Computed values

We ran GGA-PBEsol on Li2GdAu4 [I4/mmm] and found that its calculated band gap is 0.0 eV.

We ran r2SCAN+U+rVV10 on FeF2 [C2/m] and found that its calculated band gap is 2.7 eV.

We ran HSE on Cu2Ba3Cs2Sb2S10 [C2/m] and found that its calculated band gap is 2.4 eV.

In experiments on Sc2MgS4 (Fd-3m), the band gap is 3.0 eV (powder, 300 K, optical). We ran HSE on Sc2MgS4 thiospinel and found that its calculated band gap is 2.6 eV.

When V2O3F [Cmcm] is calculated with r2SCAN+U, the calculated band gap is 1.3 eV.

When FeMnF6 [C2] is calculated with r2SCAN+U, the calculated band gap is 1.2 eV.

We ran r2SCAN+rVV10 on ScGdF6 [R-3] and found that its calculated band gap is 6.4 eV.

We ran HSE on vaterite CaCO3 (Ama2 model) and found that its calculated band gap is 6.7 eV.